crystal	space group	system	functional	result	experiment
CdZnTe2	P3m1	-	r2SCAN	a 4.460 Å; c 7.394 Å	-
Hf4CN2	I-4m2	O substituting for N (site 1 of 2), 1 in 10	PBEsol	a 4.518 Å; c 9.123 Å; average nearest-neighbor distance at the 6-coordinate dopant site 2.314 Å; volumetric strain based on volume per atom 0.016 %	-
rock-salt RbF	-	-	PBEsol	a 5.609 Å	a = 5.63 Å (NaCl structure, x-ray diffraction)
monoclinic ordered Si₀.₅Ge₂.₅N₄	Cc	substitutional carbon impurity at the nitrogen site (C_N) (site 6 of 8), 1 of 16 replaced	PBEsol	a 8.198 Å; b-axis length 14.11 Å; c 5.900 Å; average nearest-neighbor distance at the 3-coordinate dopant site 1.897 Å; volumetric strain based on volume per atom 0.789 %	-
tetragonal CaBe₂Ge₂	P4/nmm	-	PBE	a 4.041 Å; c 9.891 Å; density ρ 4.181 g/cm3; average nearest-neighbor distance ⟨dNN⟩ 2.501 Å; minimum distance between any two atoms 2.303 Å	a = 4.02, c = 9.92 Å (diffraction), density 4.21 g/cm³ (CaBe2Ge2 type, X-ray diffraction)
rock-salt LaAs	Fm3̄m	-	PBE	a 6.194 Å; density ρ 5.975 g/cm3; average nearest-neighbor distance ⟨dNN⟩ 3.097 Å; minimum distance between any two atoms 3.097 Å	a = 6.13 Å (NaCl type (B1))
CdI2-type FeI₂	-	-	rev-vdW-DF2	a 3.959 Å; c 6.626 Å	a = 4.04, c = 6.75 Å (CdI2 type)
Zr4Co7Ge6	Im-3m	Hf substituting for Zr, 12.5% Hf	PBE	a 7.877 Å; average nearest-neighbor distance at the 12-coordinate dopant site 2.805 Å; volumetric strain based on volume per atom -0.136 %	-
monoclinic BiSc₃SeTe₅	Cm	-	PBE+D3(BJ)	a 14.42 Å; b-axis length 3.914 Å; c 10.03 Å; density ρ 6.251 g/cm3; average nearest-neighbor distance ⟨dNN⟩ 2.809 Å; cell angle beta (conventional cell) 95.60 deg	-
hexagonal La₅Pb₃	P6₃/mcm	-	r2SCAN	a 9.592 Å; c 7.134 Å	-
orthorhombic ordered W₀.₅Mo₀.₅N	Pmm2	substitutional antimony impurity at the tungsten site (Sb_W), 1 of 8 replaced	PBEsol	a 2.871 Å; b-axis length 2.900 Å; c 4.961 Å; average nearest-neighbor distance at the 6-coordinate dopant site 2.368 Å; volumetric strain based on volume per atom 3.024 %	-
Ge9Si	R3m	Sb substituting for Ge (site 4 of 9), 1 in 36	LDA	a 3.998 Å; c 48.44 Å; average nearest-neighbor distance at the 4-coordinate dopant site 2.601 Å; volumetric strain based on volume per atom 2.070 %	-
rhombohedral ordered Mg₀.₄Zn₀.₆O	R3m	-	PBE	a 3.269 Å; c 39.80 Å	-
tetragonal PtSi₄	P4/nbm	-	PBE	a 5.749 Å; c 4.618 Å	-
orthorhombic NbMoB₄	Pmmm	-	PBEsol	a 3.055 Å; b-axis length 3.287 Å; c 5.296 Å	-
cubic SrTiO3	Pm-3m	Ag substituting for Sr, 1 in 8	PBEsol	a 3.883 Å; average nearest-neighbor distance at the 12-coordinate dopant site 2.793 Å; volumetric strain based on volume per atom -0.311 %	-